First-principles data

Formula, Space group, System, Functional, Volume [Å³/atom], experiment
ordered In0.2Ga0.8P0.4Sb0.6, I-4m2, -, DFT-PBEsol, 26.1, -
ordered In0.75Ga0.25TeI, P1, -, rVV10, 38.5, -
CuLa2LiSi2, P-6m2, -, hybrid DFT (HSE06), 22.2, -
AlRu3Ti2, P4/mmm, -, hybrid DFT (HSE06), 13.9, -
CGaNb2 MAX phase, -, +0.8% biaxial strain in the (10-10) plane, DFT-PBEsol, 14.3, -
ordered CuGaSe1.5S0.5, C2, -, DFT (LDA), 20.2, -
Ga2SiZr, P4/mmm, -, DFT (LDA), 16.1, -
NZr3, P6322, -, hybrid DFT (HSE06), 18.1, -
Pb2STe, Pmn21, -, r²SCAN+rVV10, 30.9, -
Bi2Se6Sr3, R-3m, -, r²SCAN+D3(BJ)-ATM, 29.9, -
At2CsFr, P4/mmm, +0.8% biaxial strain in the (001) plane, DFT (r2SCAN), 54.6, -
Ga2MgSrZn2, P-3m1, -, optB88-vdW, 20.9, -
Al2N4SnZn, I-4, -, PET-OMAD-S (machine-learned potential), 11.8, -
CdHgTe6Zn4, P3m1, -, DFT-PBEsol, 30.0, -
Ni3Au3Pd2, C222, -, DFT (r2SCAN), 14.5, -
TaIrSi, F-43m, -3% uniaxial strain along [111], DFT (r2SCAN), 17.1, unstrained TaIrSi (Pnma): volume = 14.64 Å³/atom (diffraction)
AsNV2, P63/mmc, -, PET-OMAD-S (machine-learned potential), 11.4, -
CsZnP, P63/mmc, -, hybrid DFT (HSE06), 28.7, -
ordered Mg0.5Zn0.5SiP2, Cm, -, r²SCAN+rVV10, 19.8, -
ordered Sn0.5Ge0.5S, Cm, -, DFT-PBEsol, 21.5, -
Ca2S4Th, Cmmm, -4.5% uniaxial strain along [001], r²SCAN+D3(BJ)-ATM, 26.5, -
AsB4PSb2, Pmm2, at 4 GPa, DFT (r2SCAN), 14.8, -
AuPd2V, P4/mmm, -, MS1, 14.8, -
AgBaSn, Imm2, -, DFT-PBEsol, 28.6, -